FeSbO4 (P21212) / r2SCAN+U / computed band-gap energy 2.71 eV
WOsPt (No. 62) / DFT-r2SCAN / volume 15.0 Å³/atom
CsNa2BP2 (No. 139) / QSGW with the vertex / QP energy gap at the vertex-corrected QSGW level 3.63 eV / smallest direct gap in vertex-corrected quasiparticle self-consistent GW 3.70 eV
BiCdO2Cl (No. 99) / HSE06+D3 / volume 19.6 Å³/atom [measured: BiCdO2Cl (P21/m): volume = 18.65 Å³/atom (293 K, diffraction)]
Cs2Te5 (No. 63) / DFT-r2SCAN / heat of formation -0.69 eV per atom
TlCoF6 (Fm-3m) / r2SCAN+U / heat of formation -2.02 eV per atom
LaI2 (No. 11) / r2SCAN+rVV10 / crystal density 5.26 g/cc / E_coh 3.99 eV per atom
Ti4NbAl3 (No. 139), spin polarization neglected / DFT-r2SCAN / crystal density 4.62 g/cc / E_coh 4.86 eV per atom / electronic density of states at the Fermi level N(EF) 0.40 per eV per atom
Mo4CoSiB2 (No. 140) / DFT-r2SCAN / electronic density of states at the Fermi level N(EF) 0.67 per eV per atom
RbFeF3 (No. 15) / r2SCAN+U (remark: the magnetic order is undecided) / net spin moment 0.80 μB/atom [measured: RbFeF3 (phase not stated): saturation moment per atom = 0.103 μB (1.46 K, weak spontaneous moment)]
Li2FeO3 (No. 36) / r2SCAN+U / net spin moment 0.00 μB/atom
K2Fe6O9 (P-1) / r2SCAN+U / heat of formation -1.64 eV per atom
Na5Fe4O8 (No. 1) / r2SCAN+rVV10 / heat of formation -1.66 eV per atom
SmAgGe (P63mc) / DFT-PBE / heat of formation -0.63 eV per atom
ZrNbF8 (No. 65) / DFT-r2SCAN / net spin moment 0.00 μB/atom
cotunnite-type PbF2 / r2SCAN, at 300 K with vibrations / vibrationally corrected r²SCAN volume at 300 K 16.26 Å³/atom [measured: volume = 16.01 Å³/atom (diffraction)]
Li5Mg2Bi3 (No. 44) / DFT-HSE06 / computed Eg^dir 1.04 eV / crystal density 5.15 g/cc
K3V5O14 (No. 157) / r2SCAN+rVV10 / rigidity modulus 24 GPa / elastic modulus 63 GPa
CaAc2Sb4 (P-4m2) / DFT-PBE / crystal density 6.49 g/cc / energy above the convex hull of competing phases 69 meV per atom / E_coh 3.76 eV per atom / electronic density of states at the Fermi level N(EF) 0.29 per eV per atom
HoPt4Sb (No. 216) / DFT-r2SCAN / heat of formation -0.70 eV per atom
Be18Al2SiC11 (No. 164) / DFT-r2SCAN / energy above the convex hull of competing phases 18 meV per atom
Nb2Pd2In (No. 127) / DFT-r2SCAN / heat of formation -0.18 eV per atom
CoCrO4 (Cmcm) / r2SCAN+rVV10 / largest local moment 2.47 Bohr magnetons / μ_0M_s 0.00 T / FM stabilisation energy against the most favourable competing order -10 meV per magnetic atom
Si2H(OH) (Cm) / DFT-PBE / computed band-gap energy 1.31 eV [measured: Si2H(OH) (siloxene, planar): optical gap = 2.6 eV (as prepared, approximate absorption edge, diffuse reflectance)]